Simulation summary

crystal & symmetry & case & method & result & experimental value \\
\hline
Ba$_6$CeO$_8$ & Fm$\bar{3}$m, no. 225 & temperature: 300 & r2SCAN meta-GGA & lattice thermal conductivity along [001] at 300 K obtained by solving the BTE with r2SCAN force constants 1.72 W/m·K & - \\
Ru2SeS3 & P21 & temperature: 300 & r2SCAN meta-GGA & lattice thermal conductivity along [001] at 300 K obtained by solving the BTE with r2SCAN force constants 19.82 W/m·K; r2SCAN gain in phonon thermal conductivity at 300 K with all elements monoisotopic 5.5 % & - \\
RbTlZnSiTe4 & C2/c & temperature: 300 & r2SCAN meta-GGA & lattice thermal conductivity along [001] at 300 K obtained by solving the BTE with r2SCAN force constants 0.19 W/m·K & - \\
tetraindium triselenide & Pnnm, no. 58 & temperature: 300 & r2SCAN meta-GGA & lattice thermal conductivity along [001] at 300 K obtained by solving the BTE with r2SCAN force constants 1.08 W/m·K & thermal conductivity = 0.84 W/(m K) (polycrystal, 323 K, less the electrons' part, laser flash) \\
Ba2Pb3O8 & C2/m & temperature: 300 & r2SCAN meta-GGA & lattice thermal conductivity along [001] at 300 K obtained by solving the BTE with r2SCAN force constants 5.44 W/m·K & - \\
CsRbHf$_6$O$_{13}$ & Cm, no. 8 & temperature: 300 & r2SCAN meta-GGA & lattice thermal conductivity along [001] at 300 K obtained by solving the BTE with r2SCAN force constants 3.67 W/m·K & - \\
Zn2InPS2 & Imm2 & temperature: 300 & r2SCAN+rVV10 & lattice thermal conductivity along [001] at 300 K obtained by solving the BTE with r2SCAN force constants 20.56 W/m·K & - \\
Cs$_7$NbBi$_2$Sb$_2$ & Pmn2$_1$, no. 31 & temperature: 300 & r2SCAN+rVV10 & lattice thermal conductivity along [001] at 300 K obtained by solving the BTE with r2SCAN force constants 0.21 W/m·K & - \\